DFT results

compound  symmetry  case  theory  result  lab value
CoO(OH)  Pmn21  no spin  r²SCAN+U  calculated direct band gap 2.45 eV  -
YLuRbCsO₄  #25  -  HSE06 hybrid DFT  calculated direct band gap 4.35 eV  -
PtSBr  #12  -  HSE06 hybrid DFT  calculated direct band gap 2.31 eV  -
thallium hafnium chloride (Tl₂HfCl₆)  #14  -  HSE06 hybrid DFT  calculated direct band gap 4.94 eV  -
Mg2ZnN2  C2/c  -  HSE06 hybrid DFT  calculated direct band gap 2.15 eV  -
bismuth tungstate (Bi₂WO₆)  #41  -  HSE06 hybrid DFT  calculated direct band gap 3.31 eV  -
BeB5P3  P-43m  -  GGA-PBE  calculated direct band gap 0.36 eV  -
TaVO3(OH)  P21  -  r²SCAN+rVV10  calculated direct band gap 0.83 eV  -
V₂TeCl₂  #194  -  HSE06 hybrid DFT  calculated direct band gap 3.35 eV  -
RbHg5Cl11  C2/m  -  HSE06 hybrid DFT  calculated direct band gap 4.22 eV  -
Nb₂Fe₅O₁₂  #1  -  r²SCAN+U  calculated direct band gap 0.84 eV  -
Hf₂HgSrO₆  #155  -  HSE06 hybrid DFT  calculated direct band gap 3.20 eV  -
TaRbCs₂S₄  #19  -  HSE06 hybrid DFT  calculated direct band gap 3.91 eV; bandgap calculated with spin–orbit coupling (SOC) 3.89 eV; density ρ 3.81 g cm⁻³; decomposition energy (negative if stable) 0 meV/atom  -
ScLi₂NaBr₆  #5  -  r²SCAN+rVV10  calculated direct band gap 3.68 eV  -
K2Nb2O5S  P4mm  -  HSE06 hybrid DFT  calculated direct band gap 2.25 eV  -
PdSe₂I₂Br₄  #2  -  HSE06 hybrid DFT  calculated direct band gap 2.00 eV  -
Sn₂GaKSe₆  #1  -  HSE06 hybrid DFT  calculated direct band gap 2.03 eV  -
double perovskite NbLuBa₂O₆  -  -  HSE06 hybrid DFT  calculated direct band gap 4.54 eV  -
FeMnF₄  #109  -  HSE06 hybrid DFT  calculated direct band gap 3.72 eV  -
LuLaSrO₄  #26  -  HSE06 hybrid DFT  calculated direct band gap 4.62 eV  -
MgCs₂I₄  #11  -  HSE06 hybrid DFT  calculated direct band gap 4.63 eV  -
MnLi₂O₃  #70  -  r²SCAN+U  calculated direct band gap 2.76 eV  MnLi2O3 (C2/m): band gap = 2.17 eV (powder, diffuse reflectance)
Sn₂Sb₂Te₅  #164  -  HSE06 hybrid DFT  calculated direct band gap 0.44 eV  -
LiTlCoS2  Imma  -  r2SCAN meta-GGA  calculated direct band gap 1.11 eV  -
Ag₂KPS₄  #121  -  HSE06 hybrid DFT  calculated direct band gap 3.06 eV; density ρ 3.70 g cm⁻³; decomposition energy (negative if stable) -19 meV/atom  -
NiLa₂H₆  #11  -  HSE06 hybrid DFT  calculated direct band gap 1.49 eV  -
Sc₂GeF₈  #12  -  HSE06 hybrid DFT  calculated direct band gap 5.81 eV  -
La₃BaNaO₆  #167  -  r²SCANh  calculated direct band gap 4.76 eV; density ρ 6.52 g cm⁻³  -
HgPdO2  C2/m  -  HSE06 hybrid DFT  calculated direct band gap 2.60 eV; density ρ 9.35 g cm⁻³; decomposition energy (negative if stable) 42 meV/atom  -
thallium(III) oxide (Tl₂O₃)  #12  -  HSE06 hybrid DFT  calculated direct band gap 0.76 eV  Tl2O3 (avicennite, Ia-3): band gap = 1.6 eV
CuSr₂F₆  #4  -  r2SCAN meta-GGA  calculated direct band gap 2.39 eV  -
manganese metagermanate ilmenite  -  -  r2SCAN meta-GGA  calculated direct band gap 2.15 eV  -